Simulation summary

compound  symmetry  case  observed  method  remark  result
trigonal Ga3AlAs4  P3m1, No. 156  neutral gallium vacancy (V_{Ga}) (site 1 of 6), supercell of 48 atoms  Ga0.75Al0.25As (alloy, F-43m): band gap = 1.81 eV (film, 300 K, direct, reflectivity)  r2SCAN  doubtful: the moment doesn't fit the electron count, so bands are partly filled on this k-mesh  calculated widest DOS gap near the Fermi level EF 0.381 eV; calculated occupied-unoccupied gap 0.000 eV
monoclinic CdMg4ZnO6  Cm, No. 8  -  -  HSE06@PBE  -  calculated widest DOS gap near the Fermi level EF 3.413 eV; calculated occupied-unoccupied gap 3.413 eV
rock-salt magnesium selenide  -  magnesium-site silicon (Si_{Mg}), sublattice concentration 1/27  undoped MgSe (zinc blende, F-43m): band gap = 4.05 eV (300 K)  HSE06  -  calculated widest DOS gap near the Fermi level EF 2.192 eV; calculated occupied-unoccupied gap 2.192 eV
trigonal NaHgBiF6  P3, No. 143  -  -  LC-ωPBE  -  calculated widest DOS gap near the Fermi level EF 10.16 eV; calculated occupied-unoccupied gap 10.16 eV
cubic ZrV2O7 (zirconium vanadate)  Pa-3, No. 205  zirconium-site palladium (Pd_{Zr}), sublattice concentration 1/4  undoped ZrV2O7 (Pa-3): optical gap = 2.05 eV (ceramic, 298 K, UV-vis absorption)  PBEsol  -  calculated widest DOS gap near the Fermi level EF 1.372 eV; calculated occupied-unoccupied gap 1.372 eV
tetragonal GeSe2 (germanium diselenide)  I-42d, No. 122  -  GeSe2 (amorphous): optical gap = 2.18 eV (298 K, Tauc gap)  LDA  -  calculated widest DOS gap near the Fermi level EF 1.533 eV; calculated occupied-unoccupied gap 1.533 eV
Pb3Sn2S5  Immm  neutral H interstitial, 30-atom cell  -  LDA  -  calculated widest DOS gap near the Fermi level EF 0.369 eV; calculated occupied-unoccupied gap 0.000 eV
K2TiBr4I2  C2/m  -  -  SOGGA11-X  -  calculated widest DOS gap near the Fermi level EF 4.180 eV; calculated occupied-unoccupied gap 4.180 eV
AgAuAl2O4  P-6m2  neutral Au vacancy, 32-atom cell  -  SOGGA  -  calculated widest DOS gap near the Fermi level EF 1.138 eV; calculated occupied-unoccupied gap 0.000 eV
BaMnS2O8  P321  neutral O vacancy (3-fold site), 36-atom cell  -  HSE06  doubtful: the cells may differ in a second way, such as a distortion that only some of them made, so their differences needn't come from the stated change  calculated widest DOS gap near the Fermi level EF 5.861 eV; calculated occupied-unoccupied gap 5.861 eV
monoclinic Ti3SiO8  Cm, No. 8  -  -  HSE06  -  calculated widest DOS gap near the Fermi level EF 4.408 eV; calculated occupied-unoccupied gap 4.408 eV
orthorhombic K2CdSn  Cmcm, No. 63  -  -  HSE12s  -  calculated widest DOS gap near the Fermi level EF 0.238 eV; calculated occupied-unoccupied gap 0.238 eV
orthorhombic PbZrO3 (lead zirconium oxide)  Pbam, No. 55  oxygen-site phosphorus (P_{O}) (site 5 of 5), sublattice concentration 1/24  -  HISS  doubtful  calculated widest DOS gap near the Fermi level EF 1.288 eV
orthorhombic RbCu2Br3  Cmcm, No. 63  neutral copper self-interstitial (Cu_{i}), supercell of 24 atoms  -  EV93  -  calculated widest DOS gap near the Fermi level EF 0.921 eV; calculated occupied-unoccupied gap 0.030 eV
monoclinic Nb2AsP  Pc, No. 7  niobium-site hafnium (Hf_{Nb}) (next to 1 As and 5 P), sublattice concentration 1/16  -  HSE06  -  calculated widest DOS gap near the Fermi level EF 0.242 eV
Ag2CdSiS4  Pmn21  Pt substituting for Cd, 1 in 4  undoped Ag2CdSiS4 (Pmn21): band gap = 2.56 eV (powder, diffuse reflectance)  sX-LDA  -  calculated widest DOS gap near the Fermi level EF 0.877 eV; calculated occupied-unoccupied gap 0.877 eV